crystal, symmetry, system, functional, remark, result, experiment
gadolinium disilicate, P-1, -, HSE06 hybrid DFT, -, theoretical energy band gap 6.4 eV, -
LiN3Si2, Cmc21, -, HSE06 hybrid DFT, -, theoretical energy band gap 6.5 eV, "optical gap = 6.4 eV (the energy of exciton creation, at an unstated temperature, by diffuse reflectance)"
LiZnPS4, I-4, -, r2SCAN+rVV10, -, net spin moment 0.0 Bohr magnetons per atom, -
RuSb3Th5(10-10) surface, P63/mcm, -, r2SCAN+rVV10, -, specific surface energy 1.1 J/m2, -
Fe3GeZr2, P63/mmc, -, r2SCAN meta-GGA, -, ρ 7.76 g cm⁻³; energy relative to competing phases 39 meV per atom; cohesive energy of the solid 5.26 eV per atom; Fermi-level density of states 0.45 per eV per atom, -
Ce2Co3Ru, R-3m, -, r2SCAN meta-GGA, -, formation energy from the elements -0.2 eV per atom, -
Cu3O5Sr2, Cmmm, -, r2SCAN meta-GGA, -, bulk elastic modulus 116 GPa, -
CuN2Ti4, Cmcm, -, r2SCAN+rVV10, -, rigidity modulus 124 GPa; elastic modulus (E) 311 GPa, -
B2Co2Nd(0 0 1) surface, I4/mmm, slab: large, "learned potential, on a structure that it relaxed and DFT didn't", -, "CO adsorption energy from a machine learning potential (structure relaxed with that potential, not DFT) -1.74 eV", -
KS4SiY, P21, -, HSE06 hybrid DFT, -, theoretical direct gap Eg^dir 3.92 eV; theoretical band gap with SOC 3.87 eV, -
Cu2PdTi(0 0 1) surface, Pmmn, -, r2SCAN meta-GGA, -, specific surface energy 1.9 J/m2, -
CdIr2O24Sr7Ti6, P2, -, HSE06 hybrid DFT, -, largest site-resolved magnetic moment 0.46 μB; net magnetization 0.00 T; energetic preference for ferromagnetism over the lowest-lying alternative ordering -5 meV per magnetic atom, -
beta-indium(II) selenide, P63/mmc, interstitial Se, "the study of a defect (r2SCAN+rVV10, against HSE06's band edges)", -, "defect formation energy at mid-gap under the most favorable growth conditions 0.79 eV; formation energy of the interstitial with the Fermi level at midgap, referenced to the pure element 0.06 eV", -
O6TaTlW, Ima2, -, r2SCAN+rVV10, -, ρ 7.92 g cm⁻³; energy relative to competing phases -16 meV per atom; cohesive energy of the solid 6.49 eV per atom, -
cubic K2SiF6, Fm-3m, -, r2SCAN+rVV10, -, electron band mass 0.56 mₑ, -
hexagonal gallium monosulfide, -, start: r²SCAN, G0W0 from r2SCAN, -, smallest direct quasiparticle gap from G0W0 on top of r2SCAN 2.93 eV; smallest vertical gap minus band gap by single-shot GW on r2SCAN orbitals 0.20 eV, smallest direct gap = 3.05 eV
Pd15Sb, P4/mmm, -, r2SCAN meta-GGA, -, rigidity modulus 42 GPa; elastic modulus (E) 117 GPa, -
Cu2O2Sr(1 0 0) surface, I41/amd, -, r2SCAN meta-GGA, may be polar, specific surface energy 0.9 J/m2, -
ZnBe15Te8S8, C2, -, r2SCANh, -, cell volume per atom 18 A^3/atom, -
InNb5(2 0 1) surface, C2/m, -, r2SCAN meta-GGA, -, specific surface energy 2.0 J/m2, -
Gd2Hg(1 1 0) surface, I4/mmm, -, r2SCAN meta-GGA, -, specific surface energy 1.0 J/m2, -
Ag2CuSnS4, I-42m, (103) surface, r2SCAN+rVV10, perhaps lowered by a distortion, specific surface energy 0.6 J/m2, -
C2CoTa4(1 3 0) surface, Cmcm, -, r2SCAN meta-GGA, "on (130), with the saddle 0.66 eV below the gas", DFT-r2SCAN reaction barrier for H2O dissociation starting from the free molecule and clean surface 0.00 eV, -
FeGaLa2O6, P21/c, "ion: H, by: interstitial, directions: 3", "r2SCAN+U (on a learned potential's structures, which DFT didn't relax again where its forces were small, with any size correction from that potential's own relaxations)", here with no correction for the supercell's size, 3D percolation barrier for interstitial H migration 0.465 eV, -
AlAsGa2Te3, P1, -, HSE06 hybrid DFT, -, theoretical direct gap Eg^dir 1.75 eV, -
TiSiO4, F-43m, "neutral O vacancy, O-rich", HSE06 hybrid DFT, -, E_f 5.7 eV, -
NiPtO2, R-3m, -, r2SCAN meta-GGA, -, formation energy from the elements -0.9 eV per atom, -
Br3InMg, Pnma, -, "the study of doping limits (r2SCAN, against HSE06's band edges)", -, n-type dopability limit below the conduction-band minimum (CBM) 0.89 eV, -
C4N3Zr8, R-3m, -, r2SCAN meta-GGA, -, average surface energy of the equilibrium crystal shape 1.74 J/m2; relative area of the most exposed facet family in the Wulff construction 98 %; flatness of the equilibrium crystal habit 1.01; equilibrium crystal shape (ECS) elongation 1; sphericity of the Wulff shape 0.81; formation energy at a particle size of 5 nm -1.168 eV per atom, -
AgAlCdTe3, C2221, -, r2SCAN+rVV10, -, cell volume per atom 32 A^3/atom, -
AgCu2GeTe4, I-42m, "neutral Te vacancy, Te-rich", r2SCAN+rVV10, -, E_f 1.9 eV, -
YMoO3, Pnma, "element: O, face: (1 0 0)", r2SCAN+U, -, E_f(V_O) at the surface 4.99 eV, -